Computed values

ZrSSe, sheet / DFT-PBEsol / calculated electronic band gap: 0.57 eV
K2Li8TaNbO10 (P1) / PW91 / calculated electronic band gap: 4.11 eV
monoclinic HfO2 (P2_1/c) / GLLB-SC / calculated electronic band gap: 6.99 eV; vs expt.: band gap 5.31 eV (monoclinic, powder, 300 K, diffuse reflectance)
Sr2HfZrO6 (I4/m) / r2SCAN+rVV10 / calculated electronic band gap: 4.55 eV